First-principles data

DFT-PBEsol gives TiGeSi [F222] (+1% biaxial strain in the (001) plane) a volume per atom of 14.9 Å^3/atom. hybrid DFT (HSE06) predicts that CuPt-ordered Ga2PAs [R3m] has a calculated energy band gap of 1.61 eV. As measured, Ga2PAs (alloy, F-43m) has a band gap of 2.0 eV (300 K). DFT-PBE predicts that an ultrathin sheet of HfSSe has an E_vac − E_CBM of 4.98 eV. DFT-PBEsol gives Al3GaO6 [R3] (-1% equibiaxial strain in (0001)) a volume per atom of 8.7 Å^3/atom.